Simulation summary

MACE-MPA-0+D3(BJ) (machine-learned potential) gives trigonal GaAlNP (space group P3m1) (uniaxial strain ε = +1.5% along [0001]) a V/N of 15 A^3/atom.
rVV10 predicts that orthorhombic VClBr3 (space group Pmn21) has a V/N of 31 A^3/atom.
HSE06 hybrid DFT predicts that tetragonal Sc2RuIn (space group P4/mmm) (pressurized to 1 GPa) has a V/N of 19 A^3/atom. Measurements on Sc2RuIn (P4/mmm) at ambient pressure find a volume of 19.23 Å³/atom (293 K, diffraction).
DFT-LDA gives rock-salt barium monoxide (space group Fm-3m) a V/N of 20 A^3/atom.